rhombohedral CuCNTe (space group R3m, #160) | r2SCAN meta-GGA | calculated smallest valence-to-conduction band gap at the same k-point 1.771 eV
hexagonal ScGaO3 (space group P63/mmc, #194), ε_biax = -1.2% in the (11-20) plane | r2SCAN meta-GGA | calculated smallest valence-to-conduction band gap at the same k-point 3.815 eV
tetragonal GeScSbSe4 (space group I-4m2, #119) | r2SCANh | calculated smallest valence-to-conduction band gap at the same k-point 0.416 eV
orthorhombic Na2ZnGeO4 (space group Pmm2, #25) | r2SCAN0 | calculated smallest valence-to-conduction band gap at the same k-point 2.445 eV
rhombohedral thallium bismuth sulfide (space group R-3m, #166) | GW (G0W0@PBE) | calculated smallest valence-to-conduction band gap at the same k-point 0.546 eV; vs experiment: band gap 0.4 eV
orthorhombic tridymite (silica) (space group C2221, #20), ε_biax = +0.75% in the (001) plane | HSE06@PBE | calculated smallest valence-to-conduction band gap at the same k-point 7.392 eV; vs experiment: unstrained SiO2 (P42/mnm): optical gap 8.75 eV (single crystal, 290 K, optical absorption threshold)
trigonal WMoSe3Te (space group P3m1, #156), (0001)-plane biaxial strain: +1.6%, cell clamped out of plane | HSE06@PBE | calculated smallest valence-to-conduction band gap at the same k-point 1.337 eV
gallium arsenide, ε_biax = +1% in the (110) plane | PBE+D3 (remark: doubtful: the gap is so narrow that the bands may be crossed or inverted) | calculated smallest valence-to-conduction band gap at the same k-point 0.069 eV; vs experiment: unstrained GaAs (F-43m): band gap 1.35 eV (direct)